Formula, Symmetry, System, Functional, Result, experiment
TeS2, No. 19, -, PBEsol, calculated smallest direct gap 0.923 eV, -
B1 AlN, -, "uniaxial [110] strain of -3%, laterally clamped", HSE06, "calculated smallest direct gap 7.620 eV; hole mass (harmonic mean over directions) 0.597 m_e; energy relative to the unstrained cell 16.47 meV/atom; uniaxial stress, positive in tension -21.99 GPa", "AlN (F-43m): smallest direct gap 5.93 eV (film, spectroscopic ellipsometry)"